Benchmark for SrFeSn(PO4)3 (R-3)

Volume: calculated: r2SCAN+U 13.14 Å³/atom | measured: 12.94 Å³/atom (diffraction)